Simulation summary

Formula  Space group  Case  Theory  Remark  Bulk modulus K [GPa]  experimental value
IrIn4  #229  constrained to the FeIn4 lattice  PET-OMat-S (machine-learned potential)  -  100  -
Au5Ni4  #12  -  PET-OMat-S (machine-learned potential)  -  159  -
TaRhAu  I4mm  -  MACE-MPA-0 (machine-learned potential)  -  213  -
Cu3Ag6In2  #12  constrained to the Au3Ag6In2 lattice  MACE-MPA-0 (machine-learned potential)  -  49  -
BeHgZn8Se6Te4  #5  -  PET-OMat-S (machine-learned potential)  -  49  -
Hg8SSe7  #156  -  Stillinger-Weber (force field)  -  53  -
EuMg5  P6/mmm  -  SevenNet-l3i5 (machine-learned potential)  -  31  -
CsBaP  #216  -  DFT (PBEsol)  -  22  -
Y2ScGaN4  Cmmm  -  DFT (PBEsol)  -  173  -
LaWO4  #65  -  r2SCAN meta-GGA  -  174  -
Cs2KHfOF5  #107  -  HSE06 hybrid DFT  -  32  -
C4H5NO4Te  #2  -  rVV10  -  13  -
alpha-WB  #141  -  PET-OMat-S (machine-learned potential)  -  335  bulk modulus 381 GPa (powder, radial X-ray diffraction in a diamond anvil cell to 36 GPa)
V5PtC2  #71  -  PET-MAD-S 1.6 (machine-learned potential)  -  234  -
MgSiO3 post-perovskite  -  -  SevenNet-0 (machine-learned potential)  -  121  bulk modulus 205.4 GPa (post-perovskite, zero-pressure value from equation-of-state fit to high-pressure data, laser-heated diamond anvil cell)
MgHg2Te3  #9  -  SevenNet-0 (machine-learned potential)  -  34  -
TeBiCl  #156  -  PBEsol+D3  doubtful: it relaxed to a cell whose proportions differ from the given one's by over 8%  36  TeBiCl (hexagonal layered low-pressure phase, P63mc): bulk modulus 29 GPa (high-pressure powder XRD)
Fe7Co5PtNi  P4mm  -  PET-OMat-S (machine-learned potential)  -  175  -
Ni4ZnGaN2  #187  -  DFT (PBEsol)  -  171  -
MgFeC2O6  #148  -  DFT (PBEsol)  -  119  -
Sr5CaLi4  #123  -  PET-OMat-S (machine-learned potential)  -  12  -
BaAuSeF  #129  -  DFT-LDA  -  81  -
TaRuNi4  F-43m  -  r2SCAN meta-GGA  -  253  -
MnPt3Ni12  P4/mmm  -  PET-OMat-S (machine-learned potential)  -  194  -